First-principles data

LDA run on Pt3Au (P-6m2) finished: volume = 15.3 Å³/atom
r2SCAN run on LiCdP (R3̄m) finished: volume = 19.1 Å³/atom
SevenNet-l3i5 (machine-learned potential) run on TaW2Mo (C2/m) finished: volume = 16.5 Å³/atom
r²SCAN-L run on TiNiSi2 (P4/nmm) finished: volume = 13.4 Å³/atom
r²SCAN+SOC run on pirquitasite (AZTS) (I4̄) finished: volume = 23.0 Å³/atom
PET-MAD-S 1.6 (machine-learned potential) run on Ge₂Si (I4₁/amd), +2% (110) biaxial strain finished: volume = 22.3 Å³/atom
r2SCAN run on ordered Mg₀.₅Cd₀.₅Se (P4̄m2) finished: volume = 27.5 Å³/atom
SG4 run on ordered Cu₂ZrSe₁.₅S₁.₅ (Cm) finished: volume = 19.2 Å³/atom
rev-vdW-DF2 run on carborundum (Cmmm) finished: volume = 14.6 Å³/atom; vs measured: SiC (24-layer polytype, R3m): volume 10.37 Å³/atom (diffraction)
PBEsol run on ordered Mg₀.₇₅Zn₀.₂₅O (P3m1), +0.75% (0001) biaxial strain finished: volume = 12.0 Å³/atom
HSE06 run on beta-plumbic oxide, +2.4% (100) biaxial strain finished: volume = 14.0 Å³/atom; vs measured: unstrained PbO2 (P42/mnm): volume 13.88 Å³/atom (diffraction)
PBEsol run on BaMoBiO6 (P312) finished: volume = 16.4 Å³/atom
optB88-vdW run on MgCd2HgSSe3 (Pm) finished: volume = 28.1 Å³/atom
r2SCAN run on BaMg₇O₈ (P6̄m2) finished: volume = 11.1 Å³/atom
PET-MAD-S 1.6 (machine-learned potential) run on Ag₂Zn₃Al (R3̄m) finished: volume = 15.4 Å³/atom
HSE06 run on ordered Si₀.₅Ge₀.₅ (P6₃mc) finished: volume = 21.4 Å³/atom
MACE-MPA-0+D3(BJ) (machine-learned potential) run on CsKPb₂O₃ (C2) finished: volume = 24.6 Å³/atom
r2SCAN run on ordered Cd₀.₂Mg₀.₈Se₀.₂Te₀.₈ (I4/mmm), pressure: 4 GPa finished: volume = 24.0 Å³/atom
PET-OMat-S (machine-learned potential) run on inverse perovskite Sc₃InN, under uniaxial strain of -3.6% in the [110] direction finished: volume = 17.5 Å³/atom; vs measured: unstrained Sc3InN (Pm-3m): volume 17.60 Å³/atom (diffraction)
r2SCAN run on antiperovskite Mn₃ZnN (remark: doubtful: two programs disagree under PBEsol) finished: volume = 12.3 Å³/atom; vs measured: volume 11.88 Å³/atom (diffraction)
PBEsol run on ordered Cd₀.₂Zn₀.₈S₀.₈Se₀.₂ (R3m) finished: volume = 20.8 Å³/atom
r2SCAN run on In7P5As2 (R3m) finished: volume = 26.5 Å³/atom
PET-OMAD-S (machine-learned potential) run on Ta₄Nb₄NiPd₃ (I4mm) finished: volume = 16.3 Å³/atom
rVV10 run on Cu2TeBr6 (R-3), -1.2% uniaxial strain along [1-100] finished: volume = 28.4 Å³/atom